We ran DFT (PBEsol) on HfPtPdCu [I-4m2] (+0.8% biaxial strain in the (001) plane) and found that its mean atomic volume is 15.2 Å^3/atom.
We ran DFT (r2SCAN) on IrNiCuAl [F-43m] and found that its mean atomic volume is 12.3 Å^3/atom.
We ran MACE-MPA-0 (machine-learned potential) on AlNbO$_{4}$ [#65] and found that its mean atomic volume is 10.7 Å^3/atom.
When ordered Hf$_{0.8}$Ti$_{0.2}$S$_{1.2}$Se$_{0.8}$ [#156] is calculated with BEEF-vdW, the mean atomic volume is 25.0 Å^3/atom.
When Pb6S5 [C2/m] is calculated with hybrid DFT (HSE06), the mean atomic volume is 27.8 Å^3/atom.
When monoclinic Cu$_{2}$SnS$_{3}$ (+1% uniaxial strain along [001]) is calculated with DFT (PBEsol), the mean atomic volume is 19.6 Å^3/atom. Measurements on unstrained Cu2SnS3 (Cc) find a volume of 20.06 Å³/atom (293 K, diffraction).
When Ti$_{2}$CoAl$_{3}$ [#166] is calculated with optB88-vdW, the mean atomic volume is 14.8 Å^3/atom.
We ran r2SCAN+rVV10 on Zr3TiPb2O4 [Amm2] and found that its mean atomic volume is 16.0 Å^3/atom.